Volume: theory against experiment

C8H6O4 (P-1): calculated: r²SCAN+D3(BJ) 9.232 Å³/atom; rev-vdW-DF2 9.386 Å³/atom; r²SCAN+rVV10 9.081 Å³/atom | experiment: 9.85 Å³/atom (298 K, diffraction)
ReC2O2I2 (R-3): calculated: r²SCAN+rVV10 23.74 Å³/atom | experiment: 24.28 Å³/atom (diffraction)
C2H10N2OS3W (P21/c): calculated: r²SCAN+D3(BJ) 11.36 Å³/atom; HSE06+D3 11.58 Å³/atom; rVV10 11.53 Å³/atom | experiment: 11.75 Å³/atom (293 K, diffraction)
Ba4Au3Si20 (Pm-3n): calculated: r²SCAN 21.17 Å³/atom | experiment: 20.96 Å³/atom (diffraction)
C2H10Cl4N2Zn (P212121): calculated: r²SCAN+rVV10 12.1 Å³/atom | experiment: 12.64 Å³/atom (298 K, diffraction)
NH4VO2(HPO4) (Pca21): calculated: r²SCAN+rVV10 9.46 Å³/atom | experiment: 9.93 Å³/atom (diffraction)
Pb3Zn3V2TeO14 (P321): calculated: r²SCAN+rVV10 14.29 Å³/atom; HSE06 14.84 Å³/atom; r²SCAN 14.58 Å³/atom | experiment: 14.47 Å³/atom (293 K, diffraction)
C6H2N6O2 (P21/c): calculated: r²SCAN+rVV10 10.13 Å³/atom | experiment: 10.51 Å³/atom (100 K, diffraction)
C8H8N4S (P-1): calculated: r²SCAN+rVV10 9.5 Å³/atom | experiment: 10.16 Å³/atom (diffraction)
URu2Si2 (I4/mmm): calculated: PBE0 16.46 Å³/atom; PBEsol 15.93 Å³/atom; PBE 16.49 Å³/atom | experiment: 17.16 Å³/atom (diffraction); 16.32 Å³/atom (diffraction)
C10H8Cl2O4 (P-1): calculated: r²SCAN+rVV10 10.64 Å³/atom | experiment: 11.64 Å³/atom (295 K, diffraction)
murdochite-type Ni6MnO8 (Fm-3m): calculated: r²SCAN 9.49 Å³/atom; HSE06 9.6 Å³/atom; PBEsol 9.18 Å³/atom | experiment: 9.60 Å³/atom (diffraction)
C6H7ClIN (Pca21): calculated: r²SCAN+rVV10 13.3 Å³/atom | experiment: 13.69 Å³/atom (123 K, diffraction)
CsNi(SCN)3 (P21/c): calculated: r²SCAN 21.25 Å³/atom; r²SCAN+rVV10 20.29 Å³/atom | experiment: 20.97 Å³/atom (293 K, diffraction); 20.51 Å³/atom (15 K, diffraction)
BiCu3O2(SeO3)2Cl francisite: calculated: HSE06 15.11 Å³/atom; PBE 15.59 Å³/atom; LDA 14.04 Å³/atom | experiment: 14.73 Å³/atom (diffraction)
swedenborgite (NaBe4SbO7): calculated: r²SCAN 8.71 Å³/atom | experiment: 8.89 Å³/atom (diffraction)